| Crystal | Space group | Case | lab value | Method | Remark | Result |
|---|---|---|---|---|---|---|
| As2BiMg3P | P-6m2, hexagonal | - | - | GGA-PBEsol | - | lattice constant a 4.644 Å; cell parameter along the c axis 10.92 Å; ρ 3.769 g/cm^3; nearest-neighbor distance averaged over all atoms 2.574 Å; shortest P–neighbor distance in the first coordination shell 2.652 Å; first-shell P bond distance (max.) 2.681 Å |
| MoW7 | P-4m2, tetragonal | - | - | GGA-PBEsol | - | lattice constant a 5.037 Å; cell parameter along the c axis 5.015 Å; ρ 18.05 g/cm^3; nearest-neighbor distance averaged over all atoms 2.587 Å |
| Cr2K2O13Ti4 | C2/m, monoclinic | - | - | PBE+U | - | lattice constant a 15.65 Å; lattice constant b 3.831 Å; cell parameter along the c axis 9.158 Å; conventional unit cell angle β 100.5 ° |
| MoSi4Ti2W | Pm, monoclinic | under biaxial strain of +2% in the (001) plane | - | GGA-PBE | - | lattice constant a 4.959 Å; lattice constant b 4.119 Å; cell parameter along the c axis 5.852 Å; ρ 6.779 g/cm^3; nearest-neighbor distance averaged over all atoms 2.559 Å; shortest Mo–neighbor distance in the first coordination shell 2.560 Å |
| MgSiN2 | P3m1 | - | MgSiN2 (Pna21): density 3140 kg/m³ (ceramic, 300 K) | GGA-PBE | - | lattice constant a 3.109 Å; cell parameter along the c axis 5.305 Å; ρ 3.008 g/cm^3; nearest-neighbor distance averaged over all atoms 1.793 Å; shortest Si–neighbor distance in the first coordination shell 1.646 Å; first-shell Si bond distance (max.) 1.646 Å |
| CsMo2O8V | P-3m1, trigonal | - | a = 5.662, c = 7.976 Å (diffraction) | GGA-PBEsol | - | lattice constant a 5.670 Å; cell parameter along the c axis 7.937 Å; ρ 3.785 g/cm^3; nearest-neighbor distance averaged over all atoms 1.903 Å; shortest Cs–neighbor distance in the first coordination shell 3.248 Å; first-shell Cs bond distance (max.) 3.319 Å |
| CrAsP4 | Pna21 | - | - | GGA-PBE | - | lattice constant a 9.980 Å; lattice constant b 5.692 Å; cell parameter along the c axis 6.874 Å |
| CoO2Zn | P3m1, trigonal | under biaxial strain of -2% in the (0001) plane | - | DFT-LDA | not the ground state | lattice constant a 3.078 Å; cell parameter along the c axis 5.253 Å; ρ 6.022 g/cm^3; nearest-neighbor distance averaged over all atoms 1.901 Å; shortest Co–neighbor distance in the first coordination shell 1.887 Å; first-shell Co bond distance (max.) 1.940 Å |
| As2In7P5 | R3m, rhombohedral | - | - | GGA-PBEsol | - | lattice constant a 4.199 Å; cell parameter along the c axis 72.01 Å; ρ 5.021 g/cm^3; nearest-neighbor distance averaged over all atoms 2.560 Å; shortest P–neighbor distance in the first coordination shell 2.545 Å; first-shell P bond distance (max.) 2.561 Å |
| Ir5Ru | C2/m, monoclinic | -3.6% axial strain in the [001] direction | - | r²SCAN | - | lattice constant a 4.686 Å; lattice constant b 8.228 Å; cell parameter along the c axis 4.525 Å; ρ 21.29 g/cm^3; nearest-neighbor distance averaged over all atoms 2.640 Å; shortest Ru–neighbor distance in the first coordination shell 2.638 Å |
| luzonite Ga3AlAs4 | P-43m | at 6 GPa | - | r²SCAN | - | lattice constant a 5.540 Å; ρ 5.234 g/cm^3; nearest-neighbor distance averaged over all atoms 2.398 Å; shortest Ga–neighbor distance in the first coordination shell 2.399 Å; first-shell Ga bond distance (max.) 2.399 Å; change in cell volume -6.751 % |
| EuGaRh2 | P63/mmc, hexagonal | - | - | PBE+U | - | lattice constant a 5.658 Å; cell parameter along the c axis 16.03 Å |
| GeMn5NiSn | Amm2, orthorhombic | - | - | GGA-PBE | - | lattice constant a 4.208 Å; lattice constant b 5.332 Å; cell parameter along the c axis 9.215 Å; ρ 8.428 g/cm^3; nearest-neighbor distance averaged over all atoms 2.506 Å; shortest Ni–neighbor distance in the first coordination shell 2.519 Å |
| CsF8KV2 | P4/nmm, tetragonal | - | - | PBE+U | - | lattice constant a 7.867 Å; cell parameter along the c axis 6.362 Å |
| FeSe | Cmme | +1% biaxial strain in the (001) plane | FeSe (Cmme): a = 5.309, b = 5.331, c = 5.487 Å (50 K, neutron powder diffraction, on the paper's own axes); unstrained FeSe (P4/nmm): density 6.7 g/cm³ (300 K) | rev-vdW-DF2 | - | lattice constant a 5.137 Å; lattice constant b 5.231 Å; cell parameter along the c axis 5.514 Å; ρ 6.043 g/cm^3; nearest-neighbor distance averaged over all atoms 2.333 Å; shortest Fe–neighbor distance in the first coordination shell 2.333 Å |
| normal spinel Mg2O4Ti | Fd-3m, cubic | - | a = 8.45 Å (cubic spinel, ceramic, as sintered, X-ray diffraction), density 3.52 g/cm³ (single crystal, synthetic octahedral crystals, specific gravity) | GGA-PBEsol | - | lattice constant a 8.379 Å; ρ 3.623 g/cm^3; nearest-neighbor distance averaged over all atoms 1.907 Å; shortest O–neighbor distance in the first coordination shell 1.837 Å; first-shell O bond distance (max.) 1.837 Å |
| Pt3S6Se2Ta | P2/m, monoclinic | - | - | PBE+D3(BJ) | - | lattice constant a 5.224 Å; lattice constant b 3.562 Å; cell parameter along the c axis 12.20 Å; ρ 8.166 g/cm^3; nearest-neighbor distance averaged over all atoms 2.430 Å; conventional unit cell angle β 90.20 ° |
| Br4K2Pt | P4/mmm, tetragonal | under biaxial strain of +1.6% in the (001) plane | unstrained Br4K2Pt (P4/mmm): a = 7.35, c = 4.326 Å (cell quoted from ICSD 6063) | GGA-PBE | - | lattice constant a 7.619 Å; cell parameter along the c axis 4.443 Å; ρ 3.817 g/cm^3; nearest-neighbor distance averaged over all atoms 2.763 Å; shortest Br–neighbor distance in the first coordination shell 2.468 Å; first-shell Br bond distance (max.) 2.468 Å |
| Al3AsP2 | P3m1, trigonal | under biaxial strain of +1.6% in the (0001) plane | - | GGA-PBE | - | lattice constant a 4.008 Å; cell parameter along the c axis 9.590 Å; ρ 2.710 g/cm^3; nearest-neighbor distance averaged over all atoms 2.407 Å; shortest As–neighbor distance in the first coordination shell 2.466 Å; first-shell As bond distance (max.) 2.478 Å |
| Ca2GePd2 | Fdd2, orthorhombic | - | - | GGA-PBEsol | - | lattice constant a 9.852 Å; lattice constant b 15.38 Å; cell parameter along the c axis 5.546 Å; ρ 5.780 g/cm^3; nearest-neighbor distance averaged over all atoms 2.697 Å; shortest Ge–neighbor distance in the first coordination shell 2.483 Å |
| CdS5Zn4 | R3m, rhombohedral | - | - | GGA-PBEsol | - | lattice constant a 3.843 Å; cell parameter along the c axis 47.60 Å; ρ 4.371 g/cm^3; nearest-neighbor distance averaged over all atoms 2.337 Å |
| HfSiO4 | I41md | at 15 GPa | HfSiO4 (hafnon, zircon type, I41/amd) at ambient pressure: density 6.976 g/cm³ (from X-ray cell) | r²SCAN | - | lattice constant a 6.238 Å; cell parameter along the c axis 5.903 Å; ρ 7.824 g/cm^3; nearest-neighbor distance averaged over all atoms 1.779 Å; shortest Si–neighbor distance in the first coordination shell 1.704 Å; first-shell Si bond distance (max.) 1.910 Å |
| Ga4As3Sb | Cm | - | - | GGA-PBEsol | - | lattice constant a 13.54 Å; lattice constant b 4.088 Å; cell parameter along the c axis 7.077 Å; ρ 5.386 g/cm^3; nearest-neighbor distance averaged over all atoms 2.469 Å; conventional unit cell angle β 100.1 ° |
| GeSi3O8 | C2 | - | - | r²SCAN | - | lattice constant a 7.059 Å; lattice constant b 7.051 Å; cell parameter along the c axis 6.929 Å; ρ 2.743 g/cm^3; nearest-neighbor distance averaged over all atoms 1.626 Å; conventional unit cell angle β 90.22 ° |